{"formula": "intermetallic Fe3Co2Pt", "sg": "P-3m1", "xc": "SevenNet-0 (machine-learned potential)", "mean atomic volume [Å³/atom]": 12.3}
{"formula": "zinc germanium nitride", "sg": "P-6m2", "xc": "vdW-DF-cx", "mean atomic volume [Å³/atom]": 12.6, "experiment": "ZnGeN2 (Pna21): volume = 11.40 Å³/atom (diffraction)"}
{"formula": "ordered Ba0.875Ca0.125PbO3", "sg": "Pm-3m", "xc": "GGA-PBE", "mean atomic volume [Å³/atom]": 16.3}
{"formula": "YN", "sg": "P-6m2", "xc": "PET-MAD-S 1.6 (machine-learned potential)", "mean atomic volume [Å³/atom]": 14.7, "experiment": "YN (Fm-3m): volume = 14.65 Å³/atom (diffraction)"}
{"formula": "NaH6TeO6F", "sg": "R3", "xc": "SevenNet-0 (machine-learned potential)", "mean atomic volume [Å³/atom]": 9.7}
{"formula": "Al4As3Sb", "sg": "Pmm2", "xc": "r²SCAN", "mean atomic volume [Å³/atom]": 24.4}
{"formula": "intermetallic RhCuAl4", "sg": "Cmmm", "xc": "GGA-PBE", "mean atomic volume [Å³/atom]": 16.8}
{"formula": "chalcopyrite magnesium silicon nitride", "sg": "I-42d", "xc": "GGA-PBE", "mean atomic volume [Å³/atom]": 10.8}
{"formula": "nickel oxide", "sg": "P42/mmc", "xc": "GGA-PBE", "mean atomic volume [Å³/atom]": 10.1, "experiment": "NiO (Fm-3m): volume = 9.12 Å³/atom (diffraction)"}
{"formula": "rhombohedral Sb", "sg": "R-3m", "case": "+2% biaxial strain in the (0001) plane", "xc": "MACE-MPA-0 (machine-learned potential)", "mean atomic volume [Å³/atom]": 32.9, "experiment": "unstrained Sb (R-3m): volume = 29.96 Å³/atom (4 K, diffraction)"}
{"formula": "MgZn6O7", "sg": "C2/m", "xc": "rigid-ion Morse (force field)", "mean atomic volume [Å³/atom]": 9.1}
{"formula": "NaAsS2", "sg": "R-3m", "case": "pressurized to 4.5 GPa", "xc": "GGA-PBEsol", "mean atomic volume [Å³/atom]": 18.4, "experiment": "NaAsS2 (P21/c) at ambient pressure: volume = 23.00 Å³/atom (diffraction)"}
{"formula": "intermetallic TiTaW6", "sg": "Pmmm", "xc": "r²SCAN", "mean atomic volume [Å³/atom]": 16.1}
{"formula": "ScInN2", "sg": "P4/mmm", "xc": "PW91", "mean atomic volume [Å³/atom]": 12.2}
{"formula": "gold indium oxide (AuInO2)", "sg": "P63/mmc", "case": "-2.4% strain applied along the [11-20] axis", "xc": "PET-OMat-S (machine-learned potential)", "mean atomic volume [Å³/atom]": 15.2}
{"formula": "Co6HfZr2Si6", "sg": "C2/m", "xc": "MS2", "mean atomic volume [Å³/atom]": 13.2}